Calculated properties

Task: estimate the AM05 result for Au2NiSc3 (P4/mmm) (remark: doubtful: it includes the strain energy of another functional's geometry).
Answer: E_form -0.68 eV per atom

Task: estimate the PET-OMat-S (machine-learned potential) result for Zn2CdBe3Te6 (P3m1).
Answer: lowest zone-centre optic mode frequency (negative when imaginary) 24.00 cm⁻¹, average κL at room temperature 4.747 W/m-K, lattice thermal conductivity perpendicular to the c axis at room temperature 6.012 W/m-K, κL,c(300 K) 2.217 W/m-K and mean phonon thermal conductivity κph at room temperature, excluding phonon-isotope scattering 4.982 W/m-K

Q: What does TM give for RhSbSe (P213)?
A: The cell volume per atom is 19.6 Å³ per atom.

Task: estimate the DFT (r2SCAN) result for ZnLiPdCa (R3m).
Answer: E_form -0.44 eV per atom

Task: estimate the WC result for Hf3Bi (Pm-3n).
Answer: lowest zone-centre optic mode frequency (negative when imaginary) 49.22 cm⁻¹

Task: estimate the DFT (r2SCAN) result for TaZrCGe (P-6m2) (on the lattice of HfZrCGe).
Answer: average nearest-neighbor distance ⟨dNN⟩ 2.424 Å and mean distance between the tantalum site and the 3 closest atoms 2.239 Å

Q: What does rev-vdW-DF2 give for Zn4Mg3S5Se2 (R3m) (shear strain of +1.2% between the [0001] and [11-20] directions)?
A: The calculated band gap Eg is 1.68 eV.

Task: estimate the SevenNet-l3i5 (machine-learned potential) result for TiLa2CaO6 (R3).
Answer: incompressibility 99 GPa

Task: estimate the DFT-PBEsol result for TlNaI2 (R3m).
Answer: calculated minimum direct band gap 2.419 eV

Q: What does DFT (r2SCAN) give for Al2AuTi (P4/mmm)?
A: The product of resistivity and electron mean free path in the ab plane is 14.35 10⁻¹⁶ Ω m² and the ρ × λ parallel to the c axis is 10.49 10⁻¹⁶ Ω m².

Q: What does DFT-PBEsol give for Au2BaO4 (I41/a) (+1.2% uniaxial strain parallel to [001])?
A: The cell volume per atom is 15.1 Å³ per atom.
In the lab, unstrained Au2BaO4 (I41/a) shows a volume of 15.14 Å³/atom (diffraction).

Task: estimate the DFT-PBEsol result for AlGa2PAs2 (P3m1) (+1.5% (0001) biaxial strain).
Answer: strain energy 4.923 meV per atom and mean in-plane normal stress in the tension-positive convention 2.445 GPa